First-principles data

Within r2SCAN, TiSiN2O (Cc) (8 GPa) is found to have a maximum distance from O to its first-shell neighbors of 1.813 Å and a volumetric strain of -10.95 %. A two-dimensional crystal of SbVTe4 (in-plane uniaxial ε = +1.5%, ⊥ shortest lattice translation) was studied in PBEsol, where its density of states N(E) averaged over approximately EF ± 0.2 eV equals 0.513 states/eV per atom, its spin polarization near the Fermi level equals 37.67 % and its largest local spin magnetic moment μ_spin equals 1.190 μ_B. Within PET-OMat-S (machine-learned potential), PtCoFe6 (Amm2) is found to have a cell volume per atom of 12.4 Å³ per atom. LaYAl2O6 (P4/mmm) (-1.5% biaxial strain in the (001) plane) was studied in PBE, where its cell volume per atom equals 10.5 Å³ per atom. RuFe2Ni (P4/mmm) was studied in PBEsol, where its frequency of the lowest Γ-point optical mode (negative values denote imaginary frequencies) equals 173.2 cm-1. A two-dimensional crystal of zirconium(IV) sulfide was studied in optB88-vdW, where its ionisation energy equals 6.77 eV. rock-salt TiC (Fm-3m) (+0.75% biaxial strain in the (001) plane) was studied in PBE, where its frequency of the lowest Γ-point optical mode (negative values denote imaginary frequencies) equals 493.1 cm-1. PTaO4 (Cmmm) was studied in MACE-MPA-0 (machine-learned potential), where its cell volume per atom equals 10.3 Å³ per atom. A two-dimensional crystal of indium monotelluride was studied in CHGNet 0.3.0 (machine-learned potential) (remark: without LO-TO splitting), where its maximum zone-center phonon frequency (no LO-TO splitting) equals 167 cm-1. Ga4As3Bi (P-4m2) was studied in revPBE (remark: doubtful: it includes the strain energy of another functional's geometry), where its E_f equals -0.24 eV per atom. PtTiSi2 (P21/m) ((001) plane strained biaxially by +2.25%) was studied in r2SCAN, where its density of states N(E) averaged over approximately EF ± 0.2 eV equals 0.322 states/eV per atom. Within LDA, vanadium(III) oxide chloride (P2/c) is found to have a largest local spin magnetic moment μ_spin of 1.390 μ_B. Experiment gives it an ordered moment of 1.3 μB (monoclinic low-temperature phase, P112/n, for V, 2 K, neutron powder diffraction). Sn2Li2O5 (Ccc2) (+1.5% strain applied along the [010] axis) was studied in PBEsol, where its cell volume per atom equals 15.1 Å³ per atom. Within HSEsol, SiGe (Pm) (-2% uniaxial strain along [001]) is found to have a calculated direct band gap of 0.861 eV. Within r2SCAN+rVV10, W2MoReTe8 (Pmm2) is found to have an E_f of -0.08 eV per atom. Within r2SCAN, WThB4 (Cmmm) is found to have a cell volume per atom of 11.4 Å³ per atom.